We ran r²SCAN on Ga₂AlN₃ [P3̄m1, no. 164] (under 8 GPa) and found that its unit cell dimension a is 2.915 angstrom, its unit-cell parameter c is 7.146 angstrom, its crystal density is 6.584 g/cm^3, its ⟨d_NN⟩ is 2.051 angstrom and its average of the 6 shortest interatomic distances from the Ga site is 2.080 angstrom.
When SrAu₂Se₄ [I4₁/a, no. 88] is calculated with SevenNet-0 (machine-learned potential), the bulk modulus B is 37 GPa.
We ran PBE on GeSi₂N₄ [Pm, no. 6] (+4.5% shear, axes [010] and [100]) and found that its hole eff. mass (directional harmonic avg.) is 1.164 mₑ, its E(ε) − E(0) is 6.157 meV per atom and its shear stress is 3.876 GPa.
We ran PBEsol on CaMnPb [P4/nmm] (on the lattice of CaMnSn) and found that its ⟨d_NN⟩ is 2.918 angstrom and its average of the 4 shortest interatomic distances from the Pb site is 2.766 angstrom.
When Sn₃SiO₈ [Immm, no. 71] ((001)-plane biaxial strain: +2.25%) is calculated with HSE06@PBE, the calculated minimum direct energy gap is 2.825 eV.
We ran PBE+D3(BJ) on HfSSe [P2₁/m, no. 11] (-1.6% uniaxial strain parallel to [001]) and found that its mean atomic volume is 23 Å³/atom.
We ran MACE-MPA-0 (machine-learned potential) on HfZrNb₂N₄ [Pmm2, no. 25] (remark: without LO-TO splitting) and found that its highest optical phonon frequency at Γ is 637 cm-1.
We ran PET-OMAD-S (machine-learned potential) on Ta₂AsP [Pmm2, no. 25] and found that its mean atomic volume is 16 Å³/atom.
When Mo₂S₃ [P2₁/m, no. 11] is calculated with GFN1-xTB (tight binding) (remark: doubtful: it relaxed to a cell whose proportions differ from the given one's by over 8%), the mean atomic volume is 19 Å³/atom. In the lab, it shows a volume of 16.48 Å³/atom (diffraction).
We ran PBE on GePbC [P3m1, no. 156] and found that its D(E_F) is 0.368 states/eV per atom.
When WMo₄As₃P₂ [Cm, no. 8] ((010)-plane biaxial strain: -2%) is calculated with SevenNet-0 (machine-learned potential), the mean atomic volume is 16 Å³/atom.
When KLaZr₂O₆ [Pmm2, no. 25] is calculated with SevenNet-0 (machine-learned potential), the shear modulus (VRH average) is 58.30 GPa, the Young's modulus E in the Hill approximation is 151.7 GPa, the VRH Poisson's ratio is 0.301, the longitudinal sound speed in the polycrystalline material is 6.317 km s⁻¹, the aggregate shear-wave velocity V_S is 3.373 km s⁻¹ and the θ_D^el is 457.0 K.
When Be₅S₄Te [I4̄m2, no. 119] is calculated with PET-MAD-S 1.6 (machine-learned potential), the frequency of the lowest Γ-point optical mode (negative values denote imaginary frequencies) is 95.23 cm-1.
We ran LDA on InVSe₄ [Cmmm, no. 65] (under 5 GPa) and found that its unit cell dimension a is 8.332 angstrom, its cell parameter along the b axis is 8.435 angstrom, its unit-cell parameter c is 3.713 angstrom, its crystal density is 6.129 g/cm^3, its ⟨d_NN⟩ is 2.420 angstrom and its average of the 6 shortest interatomic distances from the In site is 2.613 angstrom.
We ran LAK on TaNbMo₂P₄ [Pmm2, no. 25] and found that its average DOS within approximately ±0.2 eV of the Fermi level is 0.343 states/eV per atom.
When brookite TiO₂ [Pbca, no. 61] (-1.5% uniaxial strain parallel to [010]) is calculated with B3LYP, the calculated minimum direct energy gap is 4.123 eV. In experiments on unstrained TiO2 (brookite, Pbca), the band gap is 3.0 eV.